formula  symmetry  case  measured  theory  volume [Å³ per atom]
C₄MoV₃  Imma  -  -  PBEsol  9.1
ordered Al₂Sn₀.₅Si₀.₅Se  I4̄  -  -  PBEsol  24.9
Al₆Si₅  R3̄c  -  -  r2SCAN  19.2
AlB₂N₃  Cm  under 3 GPa pressure  -  rev-vdW-DF2  8.9
As₃Ga₇NP₃  R3m  under 4.5 GPa pressure  -  r2SCAN  19.1
Ca₃OSi  Imma  uniaxial strain ε = +1% along [010]  unstrained Ca3OSi (Pnma): volume 20.98 Å³/atom (diffraction)  SOGGA  20.4
Cd4Se3Te  Cm  -  -  PBEsol  29.7
NbTa₅  P3̄m1  uniaxial strain ε = -0.75% along [0001]  -  SevenNet-l3i5 (machine-learned potential)  18.3